monoclinic zirconium indium sulfide Zr3In2S6 (No. 12), biaxially strained by -0.75% in the (010) plane
functional: DFT (r2SCAN)
volume: 23.6 Å³ per atom

cubic manganese germanide Mn3Ge (No. 221), +1.5% axial strain in the [001] direction
functional: WC
volume: 11.8 Å³ per atom

trigonal scandium titanium lead nitride ScTiPbN (No. 164), P-3m1 configuration, 0% heteroatomic pairs
functional: DFT (r2SCAN)
volume: 16.3 Å³ per atom

NbWTa2Te8 (Pmm2)
functional: rev-vdW-DF2
volume: 26.4 Å³ per atom

tetragonal intermetallic Cu4Ni (No. 139)
functional: DFT (r2SCAN)
volume: 11.2 Å³ per atom

rhombohedral intermetallic Ti2Ag5 (No. 166), 12 GPa
functional: EAM (force field)
volume: 15.8 Å³ per atom

CaLaRu4Ge4 (P4/mmm)
functional: DFT (PBEsol)
volume: 18.1 Å³ per atom

tetragonal intermetallic VSn4 (No. 121)
functional: DFT (PBEsol)
volume: 23.6 Å³ per atom

tetragonal intermetallic Ta8Pt (No. 139)
functional: DFT (PBEsol)
volume: 17.3 Å³ per atom

MgPbSe2 (P4/mmm)
functional: DFT (r2SCAN)
volume: 25.7 Å³ per atom

MoAl2 (P6422)
functional: DFT (PBEsol)
volume: 15.1 Å³ per atom

monoclinic Sb2AsS2 (No. 12), biaxially strained by +1.5% in the (100) plane
functional: rVV10
volume: 26.2 Å³ per atom
observed: unstrained Sb2AsS2 (C2/m): volume = 24.04 Å³/atom (diffraction)

tetragonal intermetallic TiFe3In2 (No. 123)
functional: PET-OMat-S (machine-learned potential)
volume: 15.1 Å³ per atom

monoclinic SnGeS2Se2 (No. 8), biaxially strained by -1% in the (100) plane
functional: PET-MAD-S 1.6+D3(BJ) (machine-learned potential)
volume: 22.5 Å³ per atom

tetragonal calcium gallium germanide Ca5Ga4Ge (No. 123)
functional: DFT (LDA)
volume: 22.3 Å³ per atom

trigonal In8P3Sb5 (No. 156)
functional: DFT (r2SCAN)
volume: 31.5 Å³ per atom

cubic Hf4BP3 (No. 221), 4.5 GPa
functional: MS1
volume: 16.4 Å³ per atom

V4Au (Fmmm)
functional: DFT (PBEsol)
volume: 13.8 Å³ per atom

Sr3MoO6 (P21/c)
functional: PET-MAD-S 1.6 (machine-learned potential)
volume: 14.7 Å³ per atom

1T-PdSe2, +2.4% axial strain in the [0001] direction
functional: hybrid DFT (HSE06)
volume: 20.6 Å³ per atom
observed: unstrained PdSe2 (Pbca): volume = 21.20 Å³/atom (diffraction)

hexagonal Sr3Ca3As4Bi2 (No. 189)
functional: MS-B86bl
volume: 32.6 Å³ per atom

C3H12AlN (R3m), +3.6% biaxial strain in the (11-20) plane
functional: PET-OMat-S+D3(BJ) (machine-learned potential)
volume: 9.8 Å³ per atom

orthorhombic intermetallic W2Ru5Ir (No. 38)
functional: hybrid DFT (HSE06)
volume: 13.9 Å³ per atom

Ni6AlGaSi4 (P6/mmm)
functional: rVV10
volume: 13.5 Å³ per atom